{"compound": "Mg2Mn9ZnO16", "space_group": "C2", "method": "PBE+U", "net magnetic moment μ [μB/atom]": 0.18}
{"compound": "InCdSn2", "space_group": "Fm-3m", "method": "PBEsol", "remark": "doubtful", "average electron speed at the Fermi level [10⁵ m/s]": 8.788}
{"compound": "zinc-blende SnGe", "system": "at a pressure of 3 GPa", "method": "PBE", "atomic volume [Å^3/atom]": 28.2}
{"compound": "VBiTe3", "system": "sheet", "method": "PBE", "net magnetic moment μ [μB/atom]": 0.40}
{"compound": "SnZn2SiO6", "space_group": "R3", "system": "(0001)-plane biaxial strain: +2.4%", "method": "mBJ", "remark": "doubtful", "harmonic mean of the directional hole effective masses [m₀]": 3.506}
{"compound": "NiIrGeSi", "space_group": "Pmn21", "system": "using the IrPtGeSi cell parameters", "method": "PBEsol", "electronic DOS in a window of about ±0.2 eV centered on the Fermi energy [states/eV per atom]": 0.226}
{"compound": "Sn2S3Se", "space_group": "P3m1", "system": "+0.75% biaxial strain in the (0001) plane", "method": "PET-OMAD-S+D3(BJ) (machine-learned potential)", "atomic volume [Å^3/atom]": 21.9}
{"compound": "VSnS4", "space_group": "P2/m", "system": "-1.5% biaxial strain in the (100) plane", "method": "PBE+D3(BJ)", "largest V–ligand distance in the first coordination shell [angstrom]": 2.388, "strain component in the direction normal to (100) [%]": 1.575}
{"compound": "barium aluminum tantalate", "space_group": "P4/mmm", "method": "MACE-MPA-0+D3(BJ) (machine-learned potential)", "atomic volume [Å^3/atom]": 13.1}
{"compound": "CrMoW2C4", "space_group": "Pmm2", "system": "(001)-plane biaxial strain: -1%", "method": "PBEsol", "largest Cr–ligand distance in the first coordination shell [angstrom]": 2.114, "strain component in the direction normal to (001) [%]": 0.656}
{"compound": "Ti2Zr", "space_group": "P6/mmm", "system": "(0001)-plane biaxial strain: +1.5%", "method": "PBE", "atomic volume [Å^3/atom]": 19.8}
{"compound": "lead selenide", "system": "sheet", "method": "LDA", "computed lowest direct bandgap [eV]": 1.130}
{"compound": "TiHfMg4O8", "space_group": "P2221", "method": "r²SCAN", "largest Hf–ligand distance in the first coordination shell [angstrom]": 2.121}
{"compound": "CrV3O8", "space_group": "C2/m", "method": "PBE", "electronic DOS in a window of about ±0.4 eV centered on the Fermi energy [states/eV per atom]": 0.453, "spin polarization near the Fermi level [%]": 81.07, "highest spin magnetic moment among all atomic sites [Bohr magnetons]": 2.495}
{"compound": "perovskite strontium chromite", "lab value": "SrCrO3 (tetragonal perovskite, P4/mmm): ordered moment = 0.8 μB (for Cr, minority tetragonal phase)", "method": "WC", "highest spin magnetic moment among all atomic sites [Bohr magnetons]": 1.528}
{"compound": "manganese", "space_group": "Fm-3m", "lab value": "Mn (I-43m): shear modulus = 79.43 GPa; Mn (α, I-43m): Young's modulus = 198 GPa", "method": "r²SCAN", "electronic DOS in a window of about ±0.2 eV centered on the Fermi energy [states/eV per atom]": 1.308, "average electron speed at the Fermi level [10⁵ m/s]": 4.304, "Voigt–Reuss–Hill shear modulus [GPa]": 137.1, "Young's modulus (Voigt–Reuss–Hill average) [GPa]": 358.2, "elastic modulus C11 [GPa]": 416.7, "elastic modulus C12 [GPa]": 254.8}
{"compound": "Hf2PbBaO6", "space_group": "P4/mmm", "system": "at a pressure of 10 GPa", "method": "HSE06@PBE", "computed lowest direct bandgap [eV]": 5.043}
{"compound": "WZrLi2O6", "space_group": "R3", "system": "(0001)-plane biaxial strain: -1%", "method": "PBEsol", "harmonic mean of the directional hole effective masses [m₀]": 2.144, "strain-induced change in total energy [meV per atom]": 1.709, "average in-plane normal stress (+ tensile, − compressive) [GPa]": -2.170}
{"compound": "HfZr3Se8", "space_group": "P-4m2", "method": "r²SCAN", "remark": "doubtful", "harmonic mean of the directional hole effective masses [m₀]": 0.525}
{"compound": "Sc3GaN4", "space_group": "P63mc", "method": "LDA", "computed band-gap energy [eV]": 0.88}
{"compound": "NiInCu", "space_group": "I4mm", "system": "at 3 GPa", "method": "vdW-DF-C09", "atomic volume [Å^3/atom]": 13.6}
{"compound": "paraelectric SbSI", "space_group": "Pnma", "system": "+1.2% uniaxial strain along [010]", "method": "r2SCAN+D3(BJ)", "remark": "doubtful: the result may have an error that comes from the set-up or the analysis", "CBM effective mass [m₀]": 0.37}
{"compound": "HfSSe", "space_group": "P-3m1", "method": "LDA", "atomic volume [Å^3/atom]": 22.0}
{"compound": "B2AlP2N", "space_group": "P3m1", "method": "PBEsol+SOC", "computed band-gap energy [eV]": 0.00}
{"compound": "GaIn3Se3S", "system": "sheet, both in-plane lattice constants changed by +1.2%", "method": "PBEsol", "remark": "doubtful", "electron affinity χ [eV]": 4.64}
{"compound": "VTaB2", "space_group": "R-3m", "method": "PBE", "electronic DOS in a window of about ±0.2 eV centered on the Fermi energy [states/eV per atom]": 0.250, "average electron speed at the Fermi level [10⁵ m/s]": 4.540}
{"compound": "indium monotelluride", "space_group": "P-6m2", "lab value": "InTe (tetragonal TlSe-type, I4/mcm): band gap = 0.4 eV (77 K, scanning tunnelling spectroscopy)", "method": "PBE0", "computed band-gap energy [eV]": 1.41}
{"compound": "Ti4N4SO", "space_group": "Cm", "system": "+1.12% shear strain between [001] and [010]", "method": "PBE", "harmonic mean of the directional hole effective masses [m₀]": 3.275}
{"compound": "NiPt2CoSi4", "space_group": "Pm", "system": "(010)-plane biaxial strain: -2%", "method": "rev-vdW-DF2", "atomic volume [Å^3/atom]": 13.4}
{"compound": "MgSiO3", "space_group": "R3c", "system": "-2.4% uniaxial strain along [1-100], other dimensions held", "method": "PBEsol", "avg. NN distance r_NN [angstrom]": 1.794, "shortest Si–X distance (X in the first shell) [angstrom]": 1.746, "largest Si–ligand distance in the first coordination shell [angstrom]": 1.857}
{"compound": "Al3Co", "space_group": "P4/mmm", "system": "uniaxial [100] strain of +1.2%", "method": "PBE", "cell parameter along the c axis [angstrom]": 7.450, "ρ_calc [g/cm^3]": 4.071, "avg. NN distance r_NN [angstrom]": 2.546, "shortest Co–X distance (X in the first shell) [angstrom]": 2.478, "largest Co–ligand distance in the first coordination shell [angstrom]": 2.787, "avg. transverse strain ε_T [%]": -0.314}
{"compound": "RuTiS4", "space_group": "Cmmm", "method": "PET-OMat-S (machine-learned potential)", "atomic volume [Å^3/atom]": 18.7}